First-principles data

[hybrid DFT (HSE06)] TiPbBa₂O₆ (P4mm, #99): calculated min. direct gap = 2.91 eV
[DFT (r2SCAN)] Ga₁₂Zn₅O₂N₁₄ (Pm, #6), (1 0 0) facet (remark: may be polar): γ_surf = 1.63 J/m^2
[DFT (r2SCAN)] FeReB (Pnma, #62): formation energy from the elements = -0.20 eV atom⁻¹
[DFT (r2SCAN)] TcZnO₃ (R3c, #161): modulus of elasticity in shear = 80 GPa, elastic modulus (E) = 215 GPa
[Boltzmann equation in PET-MAD, on a structure that the potential relaxed and DFT didn't] tin dioxide (SnO₂) (P4₂/mnm, #136), temperature: 300: off-diagonal fraction κOD/κL at 300 K (phonon Boltzmann transport, MLFF) = 0.37 %, relative contribution of four-phonon processes to the scattering of heat-carrying modes at 300 K, from the Boltzmann transport equation with a machine-learned potential = 4.1 %, mean free path above which phonons carry half of the heat at 300 K (Boltzmann transport, machine-learned potential) = 67.5 nm, κph(300 K) along a from Boltzmann transport with a machine-learned force field = 37.61 W/mK, MLIP-based phonon thermal conductivity in the b direction at 300 K from Boltzmann transport theory = 37.61 W/mK, c-axis lattice thermal conductivity at 300 K from the Boltzmann transport equation with a machine-learned potential = 59.67 W/mK; vs measured: thermal conductivity 55 W/(m K) (rutile, in the basal plane), thermal conductivity 51.4 W/(m K) (tetragonal, single crystal, along c, 298 K, laser flash)
[DFT (r2SCAN)] ZnNiErSi₂ (P4/nmm, #129): formation energy from the elements = -0.70 eV atom⁻¹
[DFT (r2SCAN)] Ag2ZnSnS4 (Pc): bulk modulus K = 61 GPa
[hybrid DFT (HSE06)] ordered GeTe₀.₇₅S₀.₂₅ (R3m, #160): calculated energy band gap = 0.35 eV
[DFT (PBEsol)] BaAg4Cd (P6/mmm), (20-23) surface: vacuum work function = 3.54 eV
[Boltzmann equation in PET-MAD, on a structure that the potential relaxed and DFT didn't] hafnium silicate (HfSiO₄) (I4₁/amd, #141), temperature: 300: off-diagonal fraction κOD/κL at 300 K (phonon Boltzmann transport, MLFF) = 1.88 %, relative contribution of four-phonon processes to the scattering of heat-carrying modes at 300 K, from the Boltzmann transport equation with a machine-learned potential = 3.1 %, mean free path above which phonons carry half of the heat at 300 K (Boltzmann transport, machine-learned potential) = 88.3 nm, κph(300 K) along a from Boltzmann transport with a machine-learned force field = 18.78 W/mK, MLIP-based phonon thermal conductivity in the b direction at 300 K from Boltzmann transport theory = 18.78 W/mK, c-axis lattice thermal conductivity at 300 K from the Boltzmann transport equation with a machine-learned potential = 26.95 W/mK; vs measured: thermal conductivity 13.3 W/(m K) (polycrystal, 97.6% dense, 303 K, laser flash and hot disk)
[DFT (r2SCAN)] Bi₂K (Fd3̄m, #227): magnetic moment per atom = 0.00 μB per atom
[r2SCANh] TaTiO₃N (P2₁/c, #14) (remark: without LO-TO splitting): ω_max(Γ) = 839 1/cm
[DFT (r2SCAN)] W₃Ta (Immm, #71): density = 18.62 g cm⁻³, E_hull (compound itself excluded from the hull) = 5 meV per atom, atomization energy per atom = 8.06 eV atom⁻¹, density of states at the Fermi level = 0.34 per eV per atom
[DFT (r2SCAN)] potassium bismuthate (KBiO₃) (R3̄c, #167), (112̄0) facet: γ_surf = 0.92 J/m^2
[DFT (r2SCAN)] Au₄Pt (R3̄m, #166): r.m.s. velocity on the Fermi surface = 10.01 10⁵ m/s, ωp,a = 7.65 eV, plasma frequency along the b axis = 7.65 eV, c-axis plasma energy ħω_p = 6.79 eV
[DFT (r2SCAN)] SnBeO₃ (Cmcm, #63): formation energy from the elements = -2.15 eV atom⁻¹
[DFT (PBEsol)] Ba₂NaC₆S₂ (P3̄m1, #164): cell volume per atom = 17.7 Å^3/atom
[r2SCAN+U] VB2O5 (Amm2): calculated energy band gap = 3.08 eV
[DFT (r2SCAN)] Rb₂Si₄O₉ (P1̄, #2): formation energy from the elements = -2.84 eV atom⁻¹; vs measured: Rb2Si4O9 (phase not stated): formation enthalpy -1030 kcal/mol (298 K)
[r2SCAN+rVV10] Rb4Pd (Cmcm): formation energy from the elements = 0.07 eV atom⁻¹
[hybrid DFT (HSE06)] Zn3As2 (P-1): calculated energy band gap = 0.87 eV; vs measured: Zn3As2 (tetragonal): band gap 0.93 eV (300 K)
[DFT (r2SCAN)] Pd3ThSe4 (Pm-3n): formation energy from the elements = -0.94 eV atom⁻¹
[GW (G0W0 from r2SCAN)] Al₂Mg₂S₅ (P3̄m1, #164): calculated energy band gap = 3.84 eV
[r2SCAN+rVV10] Bi₄HfBa₄ (P4̄3n, #218): bulk modulus K = 31 GPa